At the r²SCAN level, Ca4U2O9 (space group P-3c1, trigonal) shows an energy of formation of -3.44 eV/atom. According to r²SCAN, Na2UTiO6 (space group P2_1/c, monoclinic) has a volume of 12.2 Å³/atom. According to r²SCAN, VCrBeB2 (space group P42/mnm) (no spin) has a bulk modulus of 259 GPa. At the r²SCAN level, CsAuCl2 (space group I4/mcm) shows a net moment of 0.00 μB/atom. At the GGA-PBE level, SnF3 (space group Imma, orthorhombic) shows a volume of 27.2 Å³/atom. At the r²SCAN level, NpRuB4 (space group Pbam, orthorhombic) (remark: the magnetic order is undecided) shows a largest atomic moment of 3.09 μB, a magnetisation of 0.69 T and a size of the spin polarisation at Fermi level of 43 %. At the GGA-PBE level, Li4BeO3 (space group P-1, triclinic) shows a volume of 8.2 Å³/atom. At the PBEsol+DMFT at 600 K, paramagnetic level, Mg2ZnNi3O6 (space group C2/m, monoclinic) (double counting: following, kelvin: 600) shows a paramagnet's gap by DMFT of 4.4 eV, a paramagnet's largest lasting local moment along one axis by DMFT of 1.9 μB and a largest instantaneous local moment along one axis by DMFT of 1.91 μB. According to r²SCAN, Be2BrF3 (space group P2_1, monoclinic) has an energy of formation of -2.90 eV/atom. At the GGA-PBE level, LaCo4Si4 (space group I4/m, tetragonal) shows a net moment of 0.00 μB/atom. Experiment gives Mn2CoGa (F-43m) a saturation moment per atom of 0.5125 μB (polycrystal, 5 K, SQUID VSM magnetisation). According to GGA-PBE, Mn2CoGa (space group R-3m) has a largest atomic moment of 2.80 μB, a magnetisation of 0.00 T and a size of the spin polarisation at Fermi level of 0.0 %. At the GGA-PBE level, CrU2N3 (space group Immm, orthorhombic) shows a net moment of 0.33 μB/atom.